Calculated properties

rhombohedral ordered Mg0.5Zn0.5Se (R3m, rhombohedral) by PBEsol -> electron band mass 0.13 m_e
hexagonal PtAu (P-6m2, hexagonal), (11-20) facet, film thickness 12.5 Å by PBE (remark: doubtful: it includes the strain energy of another functional's geometry) -> surface energy per unit area 1.23 J m-2
monoclinic GeZrO4 (P21/m, monoclinic), (010) facet, film thickness 7.4 Å by WC -> EA 3.83 eV
monoclinic PdNiSi2 (P21/m, monoclinic), gold substituting for palladium (Au(Pd)), 1 in every 8 substituted by LDA -> N(E) within ~0.4 eV of E_F 0.333 states/eV per atom
pyrite-type PdSe2, (010) facet, film thickness 12.5 Å by PBE -> E_vac − E_F 4.90 eV [experiment: PdSe2 (puckered pentagonal layered, Pbca): work function 4.88 eV (film, 20 layers, Kelvin probe force microscopy)]
orthorhombic VWN2 (Imm2, orthorhombic), (100) facet, film thickness 4.2 Å by PBE -> average nearest-neighbour interatomic distance 2.022 Å, geometric slab thickness excluding atomic radii 2.665 Å, min. internuclear distance 1.985 Å
tetragonal Co2Cu (I4/mmm, tetragonal) by SevenNet-l3i5 (machine-learned potential) -> B_0 192 GPa
rhombohedral Cd6SSe5 (R3, rhombohedral), gold substituting for cadmium (Au(Cd)) (site 3 of 4), 1 in every 12 substituted by r2SCAN -> substitution energy E_sub 2.49 eV
SnCu, (10-10) slab, thickness: approx. 7 Å by MS2 (remark: doubtful) -> N(E) within ~0.2 eV of E_F 0.468 states/eV per atom
trigonal PbCdSSe (P3m1, trigonal), (11-20) facet, film thickness 8.1 Å by PET-MAD-S 1.6 (machine-learned potential) -> surface energy per unit area 0.32 J m-2
SnSi2O6 (C222) by rigid-ion Morse (force field) -> volume per atom 16.8 Å³ per atom
monoclinic Mg6Al2ScGaO12 (Pm, monoclinic) by r2SCAN (remark: doubtful: it includes the strain energy of another functional's geometry) -> enthalpy of formation -2.90 eV/atom
LiMnAs (P4/nmm) by PBEsol (remark: not the ground state) -> N(E) within ~0.2 eV of E_F 0.594 states/eV per atom, spin polarization ratio near the Fermi energy -26.36 %, largest single-site spin moment (m_max) 1.631 μB [experiment: LiMnAs (tetragonal, antiferromagnetic, P4/nmm): ordered moment 3.72 μB (for Mn, 1.6 K, neutron powder diffraction)]
tetragonal SrCu2Sb2 (P4/nmm, tetragonal), (100) facet, film thickness 6.8 Å by MACE-MPA-0 (machine-learned potential) -> surface energy per unit area 0.55 J m-2
zinc-blende HfC, (110) facet, film thickness 10.7 Å by revTPSS (remark: doubtful: it includes the strain energy of another functional's geometry) -> surface energy per unit area 2.08 J m-2 [experiment: HfC (phase not stated): mean surface energy 2.13 J/m² (1723 K, multiphase equilibrium)]
tetragonal CsFe2As2 (I4/mmm, tetragonal) by MACE-MPA-0 (machine-learned potential) -> volume per atom 22.1 Å³ per atom
monoclinic TiGeSi (C2/c, monoclinic), (001) facet, film thickness 8.6 Å by PBE -> N(E) within ~0.2 eV of E_F 0.860 states/eV per atom
WMoS3Se (P3m1), neutral O interstitial, 24-atom cell by GFN1-xTB (tight binding) (remark: doubtful: it relaxed to a cell whose proportions differ from the given one's by over 8%) -> calculated largest gap near E_F 0.847 eV, calculated E_gap (HOMO-LUMO) 0.847 eV
rhombohedral GaBAsSb (R3m, rhombohedral), (11-20) facet, film thickness 7.6 Å by HSE06@PBE -> ionization potential (IP) 5.10 eV
Fe2O3 (R-3c), (10-11) surface, 7.8 Å film by PBEsol -> E_vac − E_F 5.18 eV [experiment: Fe2O3 (γ, spinel type, Fd-3m): work function 3.9 eV]
orthorhombic Fe3CoPdNi (Amm2, orthorhombic) by EAM (force field) -> lowest optical phonon frequency at Γ (imaginary shown as negative) 138.7 cm^-1
rhombohedral Zn2PBr (R3m, rhombohedral) by revPBE+D3(BJ) (remark: doubtful: so small a gap may close between the k-points) -> calculated E_g 0.07 eV
SnGeSiN4 (P21/m), neutral Ge-on-Sn antisite, 28-atom cell, from the pure elements by r2SCAN (remark: doubtful: it includes the strain energy of another functional's geometry) -> defect formation enthalpy ΔH_f -0.56 eV
MnFe3Ni12 (P4/mmm), Co substituting for Ni (site 2 of 5), 4.17% Co by PBEsol -> N(E) within ~0.4 eV of E_F 0.877 states/eV per atom, spin polarization ratio near the Fermi energy -35.80 %, cell spin magnetic moment 38.79 μB, largest single-site spin moment (m_max) 2.990 μB
FeAsS (P21/c), (001) surface, 8.0 Å film by PBE (remark: doubtful) -> average nearest-neighbour interatomic distance 2.209 Å, geometric slab thickness excluding atomic radii 6.177 Å, min. internuclear distance 2.129 Å
wurtzite BeO (P63mc), (11-20) surface, 13.5 Å film by PW91 (remark: doubtful: it includes the strain energy of another functional's geometry) -> surface energy per unit area 1.41 J m-2
monoclinic HfSnS4 (P21, monoclinic), (100) facet, film thickness 6.2 Å by RPBE (remark: doubtful: it includes the strain energy of another functional's geometry) -> surface energy per unit area -0.03 J m-2
Pt, (001) facet, film thickness 15.9 Å by MEAM (force field) -> surface energy per unit area 2.27 J m-2 [experiment: Pt (Fm-3m): mean surface energy 2.28 J/m² (at the melting point)]
FeSi-type CrSi, (001) facet, film thickness 9.1 Å by r2SCAN (remark: doubtful) -> N(E) within ~0.2 eV of E_F 0.938 states/eV per atom
MgZn2O3 (P3m1), (11-20) surface, 8.1 Å film by PBEsol -> surface energy per unit area 1.16 J m-2
orthorhombic MgGeN2, (010) facet, film thickness 6.6 Å by PBEsol -> average nearest-neighbour interatomic distance 1.860 Å, geometric slab thickness excluding atomic radii 5.323 Å, min. internuclear distance 1.750 Å
ordered ZrSTe0.25Se0.75, 2D slab by PBE -> ionization potential (IP) 5.39 eV